DFT results

Sn$_{5}$SSe$_{2}$Te$_{2}$ (space group R3m, rhombohedral), using the Ge$_{5}$SSe$_{2}$Te$_{2}$ cell parameters by DFT (PBEsol) => near-Fermi-level density of states (DOS, window half-width ≈ 0.2 eV) 0.130 states/eV per atom
Sr$_{2}$CdO$_{3}$ (space group Immm, orthorhombic), using the Ca$_{2}$CdO$_{3}$ cell parameters by DFT-LDA => calculated minimum direct band gap 2.776 eV
V5Ir (space group Cmmm) by SevenNet-0 (machine-learned potential) => bulk modulus 244 GPa
Hf$_{2}$PtS$_{4}$Se$_{2}$ (space group P3m1, trigonal) by vdW-DF3-opt1 => ΔE$_{f}$ -1.24 eV/atom
Nb$_{2}$CrFe (space group Fm$\bar{3}$m, cubic) by DFT (PBEsol) => V/N 14.0 Å³/atom
RbAgInF$_{6}$ (space group C2, monoclinic) by PET-MAD-S 1.6 (machine-learned potential) => bulk modulus 26 GPa
Zn$_{4}$AsPN$_{6}$ (space group Cm, monoclinic) by HSE06 hybrid DFT (remark: without LO-TO splitting) => ω$_{max}$(Γ) 969 cm^-1
scheelite-type ScVO4 (space group I41/a) by DFT (PBEsol) => V/N 10.3 Å³/atom [experimental value: ScVO4 (I41/amd): volume = 11.72 Å³/atom (diffraction)]